compound & space group & system & functional & remark & heat of formation [eV per atom] & experimental value \\
\hline
cubic BaSnO$_{3}$ & - & - & r2SCAN meta-GGA & doubtful: it includes the strain energy of another functional's geometry & -2.50 & - \\
Co$_{3}$Fe & Pm$\bar{3}$m, cubic & - & DFT (PBE) & - & 0.01 & - \\
Co$_{2}$GeWO$_{7}$ & Cm, monoclinic & - & DFT (PBE) & doubtful: it includes the strain energy of another functional's geometry & -1.40 & - \\
PbGa2O4 & Ama2 & - & MS2 & doubtful: it includes the strain energy of another functional's geometry & -1.56 & - \\
ordered WS$_{1.25}$Se$_{0.75}$ & P3m1, trigonal & - & PBE+D3(BJ) & - & -0.79 & - \\
AuCuMn2Sb2 & Cm & - & DFT (PBE) & - & 0.06 & - \\
ordered W0.5Mo0.5PAs & Cm & - & vdW-DF-cx & - & -0.26 & - \\
ordered Mg$_{0.5}$Zn$_{0.5}$Se & P3m1, trigonal & - & SevenNet-0 (machine-learned potential) & - & -0.97 & - \\
ZnCrAlO$_{4}$ & Imma, orthorhombic & - & PBE+U & - & -2.64 & - \\
VWO$_{5}$ & I4mm, tetragonal & - & revPBE & doubtful: it includes the strain energy of another functional's geometry & -2.11 & - \\
AuAlCr$_{4}$S$_{8}$ & F$\bar{4}$3m, cubic & FM ordering & DFT (PBE) & - & -0.70 & - \\
MoReS$_{3}$Se & P3m1, trigonal & - & DFT (PBE) & doubtful: it includes the strain energy of another functional's geometry & -0.54 & - \\
IrCu & R$\bar{3}$m, rhombohedral & - & PW91 & doubtful: it includes the strain energy of another functional's geometry & 0.12 & - \\
KLaZr$_{2}$O$_{6}$ & P4/mmm, tetragonal & - & r²SCAN+rVV10 & doubtful: it includes the strain energy of another functional's geometry & -3.59 & - \\
Ni4GeSi & Pmmn & - & MACE-MPA-0 (machine-learned potential) & - & -0.39 & - \\
CoIrRu2CuAl5 & Pm & - & DFT (PBEsol) & - & -0.66 & - \\
SnGeSiN$_{4}$ & Pm, monoclinic & - & PET-OMat-S (machine-learned potential) & - & -0.26 & - \\
ReSSe & R3m, rhombohedral & - & RPBE & doubtful: it includes the strain energy of another functional's geometry & -0.05 & - \\
HfSn3S6Se2 & Cm & - & DFT (PBEsol) & - & -0.66 & - \\
Heusler TmAg2In & - & - & DFT (PBEsol) & - & -0.34 & - \\
cubic perovskite PbTiO$_{3}$ & - & starting from the Pm-3m structure & DFT (PBEsol) & - & -2.38 & PbTiO3 (P4mm): formation enthalpy -1191 kJ/mol (single crystal, 298 K, Knudsen effusion mass spectrometry with DSC heat capacities) \\
CaMgAsI & Pmm2, orthorhombic & - & WC & - & -0.99 & - \\
TaSiC$_{2}$ & Pmm2, orthorhombic & - & DFT-LDA & - & 0.44 & - \\
PbSnSSe & R3m & - & PET-OMAD-S (machine-learned potential) & - & -0.29 & - \\
SrSn$_{2}$Sb$_{2}$ & P$\bar{3}$m1, trigonal & - & SevenNet-l3i5 (machine-learned potential) & - & -0.30 & - \\
Hf$_{3}$NbS$_{8}$ & P$\bar{4}$m2, tetragonal & - & SevenNet-l3i5 (machine-learned potential) & - & -1.14 & - \\
TlPbBr3 & Pm-3m & - & DFT (PBE) & - & -0.90 & - \\
LiBiPCl & Pmn2$_{1}$, orthorhombic & - & PET-MAD-S 1.6 (machine-learned potential) & - & -0.91 & - \\
ordered InSe$_{0.75}$S$_{0.25}$ & P$\bar{6}$m2, hexagonal & - & PBE+D3(BJ) & - & -0.50 & - \\
BaHgTe$_{2}$ & R$\bar{3}$m, rhombohedral & - & PET-MAD-S 1.6 (machine-learned potential) & - & -0.98 & - \\
Er$_{11}$Fe$_{4}$P$_{6}$ & C2/m, monoclinic & - & DFT (PBE) & - & -0.91 & - \\
BaCr$_{2}$Mo$_{2}$O$_{11}$ & R$\bar{3}$m, rhombohedral & - & PBE+U & - & -2.12 & - \\